CsCN7 (P212121): theory against experiment

### Volume
| source | value | notes |
|---|---|---|
| measured | 15.95 Å³/atom | 200 K, diffraction |
| r2SCAN meta-GGA | 16.24 Å³/atom | calculated |